Calculated properties

Compound	Space group	Case	Theory	Mean atomic volume [Å³/atom]	experiment
Ca2RuN2	I4/mmm	-	SCAN+rVV10	15.9	-
SnBiSe3	R-3, No. 148	-	BEEF-vdW	33.0	-
Li6S2Se	I4/mmm, No. 139	(001) in-plane biaxial strain of +0.75%	r2SCAN	16.4	-
Pd7Cd	Fm-3m, No. 225	-	r2SCAN+D3(BJ)	15.1	-
Cu2TiTe3	Imm2	-	optPBE-vdW	28.3	Cu2TiTe3 (C2/m): volume 23.34 Å³/atom (diffraction)
PdSb2	Pnnm	-	r2SCAN	23.9	PdSb2 (Pa-3): volume 22.45 Å³/atom (diffraction)
AlSn3Cu2	Fmm2	-3.6% uniaxial strain along [010]	MACE-MPA-0 (machine-learned potential)	19.8	-
Ga3BP4	R3m, No. 160	-	optB88-vdW	18.7	-